According to GGA-PBE, the (010) surface of MnFe2Co in Imm2 (8.1 Å film) has a WF of 4.72 eV.

According to GGA-PBEsol, SnZnCdO4 in Pmma has a formation enthalpy of -1.50 eV per atom.

At the GGA-PBE level, the point defect I_Te (3-fold site) in SnGe2SeTe2 in P3m1 (substitution level 1/8) shows a calculated widest band gap in the vicinity of the Fermi level of 0.307 eV and a calculated electronic gap between occupied and empty levels of 0.000 eV.

According to SevenNet-l3i5 (machine-learned potential), chalcopyrite CaGeN2 has a formation enthalpy of -0.67 eV per atom.

According to r²SCAN, RuFe2Ni3 in P4/mmm has a DOS near EF (about ±0.4 eV) of 0.773 states/eV per atom, a spin polarization ratio near the Fermi energy of -26.84 % and a max. atomic spin moment ms of 2.917 μB.

At the PBE+D3(BJ) level, the point defect Sb_In^× in Al2InSb3 in P3m1 (24-atom host supercell, chemical potentials taken from the elemental phases) (remark: doubtful: it includes the strain energy of another functional's geometry) shows a defect formation enthalpy ΔHf of 1.50 eV.

According to rVV10, the point defect Cl_Se in GeSb2SeTe3 in R3m (-1.5% biaxial strain in the (0001) plane (indexed on the ordered cell), 1 in 4) has an a-axis lattice constant of 4.225 angstrom, a cell parameter along the c axis of 42.37 angstrom, an average distance from the impurity site to the 3 nearest atoms of 2.966 angstrom and a change in average atomic volume of 0.970 %.

According to MACE-MPA-0 (machine-learned potential), the (110) surface of CuSnAs2 in I-42d (6.2 Å film) has a surface energy γ of 0.53 J m-2.

At the r²SCAN level, the point defect V_Hf^× in ZrHfO4 in Cmmm (periodic cell with 24 atoms) (remark: doubtful) shows a calculated widest band gap in the vicinity of the Fermi level of 3.068 eV.

According to PBEsol+D3(BJ), a 2D sheet of rhombohedral BiI3 in R-3 (number of layers: 2) has an ionization potential (IP) of 6.41 eV. In the lab, BiI3 (R-3) shows an ionisation energy of 6 eV (film, ultraviolet photoelectron spectroscopy).

At the PBE+D3(BJ) level, the (110) surface plane of NaKSe in F-43m (film thickness 10.3 Å) (remark: doubtful: it includes the strain energy of another functional's geometry) shows a surface energy γ of 0.36 J m-2.

According to rev-vdW-DF2, the point defect Pt_Ni in NiMoP in P-62m (substitution level 1/9) (remark: doubtful: it includes the strain energy of another functional's geometry) has a ΔE_sub of 0.90 eV.

According to PET-OMat-S (machine-learned potential), a 2D sheet of Sn2TaHfS8 in P2/m (1L) (remark: doubtful: it includes the strain energy of another functional's geometry) has a formation enthalpy of -0.81 eV per atom.

According to GGA-PBEsol, P substituting for Ge (next to 4 Si) in Si7C3Ge4 in R3m (25% P) has an a-axis lattice constant of 3.483 angstrom, a cell parameter along the c axis of 63.68 angstrom, an average distance from the impurity site to the 4 nearest atoms of 2.270 angstrom and a change in average atomic volume of -3.737 %.

At the RPBE level, NbS2 in I4_1/amd shows a DOS near EF (about ±0.2 eV) of 0.367 states/eV per atom.

At the r²SCAN level, the point defect V_Si^× (site 8 of 8) in Si4C in Cm (periodic cell with 30 atoms) shows a DOS near EF (about ±0.4 eV) of 0.195 states/eV per atom.

At the GGA-PBEsol level, otavite (CdCO3) in R-3c shows an average electronic part of the relative permittivity of 3.387, a long-wavelength index of refraction (isotropic average) of 1.840 and a birefringence (ne − no) of -0.256. When CdCO3 (R-3c) is measured, the refractive index is 1.605 (at 589 nm, along c, tabulated mineral optical data).

At the rev-vdW-DF2 level, a 2D sheet of 2H-WTe2 in P6_3/mmc (1L) shows an energy of cleavage of 0.37 J m-2.

At the GGA-PBEsol level, a slab cut parallel to the (001) plane of Co3Se4 (t ≈ 11 Å, outermost Se atoms replaced with Te) shows a calculated band gap of 0.00 eV.

At the GGA-PBEsol level, the (11-20) surface plane of Ga4P2AsSb in R3m (film thickness 8.0 Å) shows an E_vac − E_CBM of 4.11 eV.

At the GGA-PBE level, the (001) surface plane of NaCl-type SnTe (film thickness 9.6 Å) shows a calculated direct band gap of 0.309 eV. As measured, bulk SnTe (NaCl type, Fm-3m) has a band gap of 0.3 eV.

At the GGA-PBEsol level, the (100) surface of Ti3Ta2NbC6 in C2/m (9.3 Å film) (remark: doubtful: it includes the strain energy of another functional's geometry) shows a surface energy γ of 3.85 J m-2.

According to GGA-PBEsol, Al2Ga2AsSb3 in Cm has a calculated band gap of 0.33 eV.

At the r²SCAN level, NbTaVC3 in P3m1 shows an a-axis lattice constant of 3.107 angstrom and a cell parameter along the c axis of 7.527 angstrom.